DFT results

LaScPt2Zn in I-4m2
functional: DFT (PBEsol)
ρλ perpendicular to the c-axis: 12.70 10⁻¹⁶ Ω m²
ρ × λ parallel to the c axis: 19.04 10⁻¹⁶ Ω m²
Poisson's ratio from the Hill-averaged bulk and shear moduli: 0.416
longitudinal wave velocity of the polycrystalline aggregate: 3.642 km s⁻¹
transverse elastic wave velocity in the polycrystal: 1.381 km s⁻¹
Debye temperature Θ_D from the average sound velocity: 171.1 K

In3Ga3S3Te2Se in P31m
functional: HSE06+D3(BJ)
formation energy: -0.5 eV/atom

Ba2CoO3 in Immm
functional: hybrid DFT (HSE06)
wavenumber of the lowest-lying optical phonon at the Brillouin zone centre (negative if imaginary): 72.34 cm-1

CaAg3Zn2 in Cmmm
functional: vdW-DF2
V/N: 22 Å³ per atom

Sr8RuIr3 in Pm-3m, [111] axis strained uniaxially by +2%
functional: HISS
V/N: 32 Å³ per atom

Cd6Hg2Se5Te3 in P3m1
functional: DFT (r2SCAN)
theoretical E_g: 0.0 eV

Zr3N4 in C2/m
functional: r2SCAN0
theoretical smallest direct gap: 2.666 eV
experiment: Zr3N4 (cubic (c-Zr3N4), I-43d): band gap 1.6 eV

BaAgBiTe3 in P21/m
functional: DFT (PBEsol)
remark: without LO-TO splitting
highest-frequency Γ mode without LO–TO splitting: 127 cm-1

Gd3As2Bi in P-3m1
functional: hybrid DFT (HSE06)
theoretical E_g: 0.0 eV

chalcopyrite AgAlS2 in I-42d, +2.4% biaxial strain in the (110) plane
functional: DFT (r2SCAN)
V/N: 22 Å³ per atom
experiment: unstrained AgAlS2 (I-42d): volume 20.80 Å³/atom (diffraction)

ZnBi2F8 in C2/m
functional: DFT (PBEsol)
B_0: 68 GPa

AlB2P3 in P3m1
functional: DFT (r2SCAN)
V/N: 14 Å³ per atom

RaMg2SeS2 in Immm
functional: DFT (r2SCAN)
low-frequency dielectric constant: 15

RbCsSc2S4 in P-6m2
functional: DFT (r2SCAN)
V/N: 25 Å³ per atom

HfTaWMo in Cmm2
functional: DFT (PBEsol)
B_0: 211 GPa

Sn2PtS3Se3 in Cm, +2% (001) biaxial strain, out-of-plane dimension fixed
functional: rVV10
E_strained − E_unstrained: 8.934 meV atom⁻¹
direction-averaged in-plane stress σ_ip (positive for tension): 2.890 GPa